[HSE06@PBE] ZrPtGe (F-43m): theoretical band gap = 1.4 eV
[r2SCAN] TiMoC (P3m1): basal-plane ρλ = 36.81 10⁻¹⁶ Ω m², ρλ along the c-axis = 29.44 10⁻¹⁶ Ω m²
[EAM (force field)] Ti2PtAl (I4/mmm) (remark: doubtful: it relaxed to a cell whose proportions differ from the given one's by over 8%): mean atomic volume = 17 Å³/atom
[PBEsol] HfB2 (P6/mmm), on the lattice of AlB2: bulk resistivity at room temperature = 3 micro-ohm cm; vs observed: unstrained HfB2 (P6/mmm): resistivity = 11 μΩ cm
[r2SCAN] NbWMo2 (Fm-3m): minimum optical phonon frequency ω_min at the Γ point (imaginary modes negative) = 187.2 cm^-1, electron-phonon coupling parameter = 0.279, electronic mean free path at T = 300 K = 16.22 nm
[MACE-MPA-0 (machine-learned potential)] MoCu2Al (F-43m): E_form = 0.2 eV atom⁻¹
[PET-OMat-S (machine-learned potential)] AgAl3 (I4/mmm): mean atomic volume = 17 Å³/atom
[PBE] TaVMoP3 (P3m1): mean density of states in a window of roughly ±0.2 eV centred on EF = 0.424 states/eV per atom
[PBEsol] LaCd (R-3m): mean density of states in a window of roughly ±0.4 eV centred on EF = 1.072 states/eV per atom, isotropic shear modulus μ (Hill approximation) = 18.57 GPa, E_VRH = 49.61 GPa, elastic tensor component C11 = 88.85 GPa, elastic tensor component C12 = 36.02 GPa, elastic tensor component C13 = 26.15 GPa
[mBJ] w-boron nitride, +1.6% biaxial strain in the (11-20) plane: hole effective mass mh* harmonically averaged over directions = 0.707 m_0
[PBEsol] KAu2 (P6/mmm): mean atomic volume = 27 Å³/atom; vs observed: KAu2 (P63/mmc): volume = 22.34 Å³/atom (diffraction)
[r2SCAN] NaLi2P (Fm-3m): effective mass of electrons = 0.32 m_0